{"compound": "NbRu5Al4", "space_group": "P4/mmm", "method": "PBEsol", "lowest ω_opt(Γ) (< 0 if imaginary) [cm⁻¹]": 75.60}
{"compound": "KScTi2O6", "space_group": "C2/c", "method": "r²SCAN+D3(BJ)-ATM", "atomic volume [Å³/atom]": 16}
{"compound": "lithium azide (LiN3)", "space_group": "C2/m", "system": "(010) surface, 6.6 Å film", "method": "TASK", "ionization potential (IP) [eV]": 6.3}
{"compound": "MgAl2GeN4", "space_group": "I-42m", "method": "r²SCAN+SOC", "remark": "doubtful: it includes the strain energy of another functional's geometry", "enthalpy of formation [eV per atom]": -1.1}
{"compound": "Zr3AlC2 MAX phase", "space_group": "P63/mmc", "system": "Ge substituting for C, 1 in 12", "method": "r2SCAN", "a [Å]": 3.374, "lattice constant c [Å]": 20.00, "average of the 6 shortest interatomic distances from the doping site [Å]": 2.541, "per-atom volume change ΔV/V_0 [%]": 2.675}
{"compound": "BaCaCu2Si2", "space_group": "P-3m1", "system": "bismuth atom occupying a silicon lattice site (Bi_Si), 1 in 8", "method": "HSE06", "remark": "doubtful: it includes the strain energy of another functional's geometry", "substitutional energy [eV]": -0.9}
{"compound": "Pt2Ni3B2 (110)", "space_group": "C2/m", "system": "8.4 Å film", "method": "r²SCAN+rVV10", "computed electronic band gap [eV]": 0.0}
{"compound": "Pd9Ni2Te", "space_group": "P4/mmm", "system": "neutral tellurium-on-palladium antisite (Te_Pd) (site 4 of 4), 24-atom cell", "method": "LDA", "remark": "doubtful", "total magnetic moment per cell [μ_B]": 2.891}
{"compound": "Co3Cu5", "space_group": "Fmmm", "method": "EAM (force field)", "atomic volume [Å³/atom]": 12}
{"compound": "Sr3CaO4", "space_group": "Cmmm", "system": "S substituting for O (next to 2 Ca and 4 Sr), 1 in 16", "method": "r2SCAN", "substitutional energy [eV]": 2.3}
{"compound": "LiCaGaF6", "space_group": "P312", "method": "r²SCAN+D3(BJ)-ATM+SOC", "computed electronic band gap [eV]": 7.7}
{"compound": "Cu2Ag4ZnO8", "space_group": "I4/mmm", "method": "LDA", "density of electronic states g(E) within roughly 0.4 eV on either side of the Fermi level [states/eV per atom]": 0.464}
{"compound": "Sc2SbTe", "space_group": "P4/mmm", "system": "sulfur atom occupying a tellurium lattice site (S_Te), 1 in 8", "method": "r2SCAN", "substitutional energy [eV]": -1.4}
{"compound": "Ti2Ru3Ir3Al4", "space_group": "Imm2", "system": "neutral aluminum-on-ruthenium antisite (Al_Ru) (site 2 of 3), 24-atom cell", "method": "BEEF-vdW", "density of electronic states g(E) within roughly 0.4 eV on either side of the Fermi level [states/eV per atom]": 0.224}
{"compound": "Ca4Pt2Pd (10-11)", "space_group": "R-3m", "system": "8.3 Å film", "method": "r2SCAN", "work function [eV]": 2.5}
{"compound": "Ta2TiC2Si", "space_group": "I4mm", "system": "neutral tantalum vacancy (V_Ta) (5-fold site), 30-atom cell, from the pure elements", "method": "HSE06", "remark": "doubtful: it includes the strain energy of another functional's geometry", "ΔE_f [eV]": 8.4}
{"compound": "YRhAu2", "space_group": "I4/mmm", "system": "neutral yttrium-on-gold antisite (Y_Au), 36-atom cell", "method": "r²SCAN+SOC", "density of electronic states g(E) within roughly 0.4 eV on either side of the Fermi level [states/eV per atom]": 0.328}
{"compound": "Ba2SrCaP2O", "space_group": "Immm", "method": "SevenNet-0 (machine-learned potential)", "Hill shear modulus [GPa]": 21.49, "isotropic Young's modulus in the Voigt–Reuss–Hill (VRH) scheme [GPa]": 55.92, "largest normal-mode wavenumber at the simulation cell's Brillouin-zone center [cm⁻¹]": 309.1, "ΔH_mix relative to Ba2Sr2P2O (I4/mmm) and Ba2Ca2P2O (I4/mmm) [meV atom⁻¹]": 10.64, "ν_H": 0.301, "v_L (polycrystal) [km s⁻¹]": 4.255}
{"compound": "ScSbSe3", "system": "2D slab", "method": "SOGGA", "ionization potential (IP) [eV]": 5.2}
{"compound": "Ca2NbN3", "space_group": "Cmc2_1", "method": "HSE06", "computed largest gap near E_F [eV]": 3.938, "computed HOMO-LUMO gap [eV]": 3.938}
{"compound": "BaCuBi", "space_group": "P-6m2", "method": "PBEsol", "atomic volume [Å³/atom]": 30, "experiment": "BaCuBi (P63/mmc): volume 30.43 Å³/atom (diffraction)"}
{"compound": "Zr3Ti3NbN7", "space_group": "Cm", "system": "O substituting for N (site 1 of 7), 1 in 21", "method": "r2SCAN", "density of electronic states g(E) within roughly 0.4 eV on either side of the Fermi level [states/eV per atom]": 0.383}
{"compound": "CaY2As2", "space_group": "P4/mbm", "system": "(100) surface, 11.6 Å film", "method": "r2SCAN", "surface energy γ [J m⁻²]": 1.4}
{"compound": "K2NaAg3C6N6", "space_group": "P-31m", "method": "HLE17", "computed largest gap near E_F [eV]": 3.813, "computed HOMO-LUMO gap [eV]": 3.813}